First-principles data

Ti3ZrSe6Te2 in P3m1, no. 156 was studied in HSE (remark: doubtful: it includes the strain energy of another functional's geometry), where its enthalpy of formation equals -1.23 eV atom⁻¹. HgNiF6 in R-3, no. 148 was studied in AM05 (remark: doubtful: it includes the strain energy of another functional's geometry), where its enthalpy of formation equals -1.36 eV atom⁻¹. Within r2SCAN+D3(BJ), C26H12Br4GaS14 in P21/m (+1.6% biaxial strain in the (001) plane) is found to have a mean density of states in a window of roughly ±0.4 eV centred on E_F of 0.059 states/eV per atom. Measurements on NiAl (Pm-3m) find a volume of 11.96 Å³/atom (diffraction). Within HISS+SOC, NiAl (nickel monoaluminide) in P213, no. 198 is found to have a volume per atom of 11.8 Å³/atom. Ru2MoNb3 in P4/mmm, no. 123 (-0.75% [001] uniaxial strain) was studied in GGA-PBEsol (remark: doubtful: the k-mesh, or the interpolation on it, may be too coarse), where its mean density of states in a window of roughly ±0.2 eV centred on E_F equals 0.775 states/eV per atom. Within GGA-PBEsol, InAg7 in Fmmm, no. 69 is found to have a mean density of states in a window of roughly ±0.2 eV centred on E_F of 0.282 states/eV per atom, a Hill shear modulus of 30.34 GPa, an E_VRH of 83.52 GPa, a Hill-averaged Poisson ratio of 0.376, a polycrystalline P-wave velocity of 3.817 km s⁻¹ and a polycrystalline shear wave velocity of 1.699 km s⁻¹. Within HSE06+D3(BJ), C10H10Fe in P21/c (at 2 GPa) is found to have a calculated minimum direct energy gap of 4.945 eV. Within vdW-DF-cx, AlY3Mg2 in P-3m1, no. 164 (at the lattice parameters of Mg2Y3In) is found to have a calculated band gap of 0.00 eV.